DFT results

According to DD-RSH-CAM, scandium orthoaluminate (space group #161) has a calculated energy gap of 8.44 eV.

At the HSE06 level, kyawthuite (bismuth antimonate) (space group #15) shows a calculated energy gap of 4.30 eV.

According to HSE06, KSr2Mg2O2F5 (space group #139) has a calculated energy gap of 5.91 eV.

According to GW (G0W0@r2SCAN), ordered Cd0.75Zn0.25P2 (space group #4) (start: r²SCAN) has a calculated energy gap of 2.13 eV.

According to r²SCAN, Rb3MnRh2Sn4O14 (space group #2) has a calculated energy gap of 1.39 eV.

According to r²SCAN, CeCmO4 (space group P4/nmm) has a calculated energy gap of 0.00 eV.

According to r2SCAN+D4, LiOH·H2O (space group #46) has a calculated energy gap of 5.61 eV.

At the HSE06 level, CrGe3Te5 (space group #156) shows a calculated energy gap of 0.00 eV.

At the HSE06 level, InGaN2 (space group P-4m2) shows a calculated energy gap of 1.08 eV. Experiment gives In0.5Ga0.5N (alloy, wurtzite, P63mc) a band gap of 1.75 eV (film, 295 K, optical absorption).

At the HSE06 level, sodium metagallate (space group #166) shows a calculated energy gap of 5.12 eV.

According to HSE06, La6WO12 (space group #148) has a calculated energy gap of 4.72 eV.

According to HSE06, Sc2IrO6 (space group #136) has a calculated energy gap of 1.52 eV.

At the r²SCAN level, Ta3Cd (space group #129) shows a calculated energy gap of 0.00 eV.

According to HSE06, ordered Li2Hg0.5Cd0.5SnS4 (space group #1) has a calculated energy gap of 2.99 eV.

According to DD-RSH-CAM with spin-orbit coupling, CaBAsO5 (space group C2/c) has a calculated energy gap of 6.36 eV.

According to HSE06, Tm3B5O12 (space group #53) (remark: 4f levels left out) has a calculated energy gap of 7.17 eV.